Crystal & Space group & System & observed & Theory & Energy of formation [eV per atom] \\
\hline
KLiS$_2$O$_7$ & P1 & - & - & DFT-r2SCAN & -1.8 \\
HgAu$_2$Se$_2$ & Cmce & - & - & DFT-r2SCAN & -0.2 \\
Lu$_2$Co$_9$Ge$_8$ & P6/mmm & - & - & DFT-r2SCAN & -0.3 \\
ScNi2 & Fd-3m & - & formation enthalpy = -129 kJ/mol (powder, direct synthesis calorimetry) & DFT-r2SCAN & -0.5 \\
BaMgSe2 & R-3m & - & - & r2SCANh & -1.9 \\
AcCuS$_2$ & P4/nmm & - & - & DFT-r2SCAN & -1.6 \\
CdNiO$_3$ & P6$_3$/mmc & - & - & r2SCAN+U & -0.8 \\
Sr$_2$SeS & Fd$\bar{3}$m & - & - & r2SCAN+rVV10 & -2.4 \\
NaRa$_2$Cd$_2$Bi$_4$ & Cmce & - & - & r2SCAN+rVV10 & -0.6 \\
MgIn$_3$ & I4/mmm & - & - & DFT-PBE & 0.0 \\
Na$_2$B$_3$ & I4/mmm & - & - & r2SCAN+rVV10 & 0.1 \\
Ta$_4$W$_3$BH & Amm2 & - & - & DFT-r2SCAN & -0.1 \\
VWF6 & R-3 & - & - & r2SCAN+U & -2.8 \\
Heusler Co$_2$NbGa & - & - & - & r2SCAN+rVV10 & -0.4 \\
YCrO$_4$ & I4$_1$/amd & - & - & DFT-r2SCAN & -2.8 \\
Cd$_3$U$_2$Cl$_{12}$ & P$\bar{3}$ & - & - & r2SCAN+rVV10 & -1.8 \\
Ag$_2$Cd(CN)$_4$ & C2/m & - & - & DFT-r2SCAN & 0.4 \\
RuS$_2$Br$_6$ & C2/c & - & - & r2SCAN+rVV10 & -0.2 \\
NaYb4LuO6 & C2/m & - & - & DFT-r2SCAN & -3.1 \\
Tl$_4$TiO$_4$ & Cm & - & - & DFT-HSE06 & -1.3 \\
Co$_3$PdF$_{12}$ & P$\bar{1}$ & - & - & r2SCAN+U & -2.0 \\
monoclinic GaTe & - & - & formation enthalpy = -78 kJ/mol (298 K, calorimetry) & r2SCAN+D4 & -0.4 \\
MoO(P$_2$O$_7$) & P1 & - & - & r2SCAN+U & -2.2 \\
Ac$_7$B$_2$N$_9$ & P3 & - & - & DFT-r2SCAN & -1.4 \\
inverse Heusler Fe$_2$CoSi & F$\bar{4}$3m & - & - & DFT-PBE & -0.4 \\
LiAuO2 & Immm & - & - & r2SCAN+rVV10 & -0.8 \\
CaMgAu & Pnma & - & - & DFT-PBE & -0.7 \\
Ra$_2$ScNbO$_6$ & P4mm & - & - & DFT-r2SCAN & -3.3 \\
LiFe3O4 & P1 & - & - & r2SCAN+U & -1.7 \\
BaAg2As2 & I4/mmm & - & - & r2SCAN+rVV10 & -0.6 \\
AuSnF$_8$ & P$\bar{1}$ & NM calculation & - & DFT-r2SCAN & -1.8 \\
elpasolite K2NaRhF6 & Fm-3m & - & - & DFT-PBE & -2.4 \\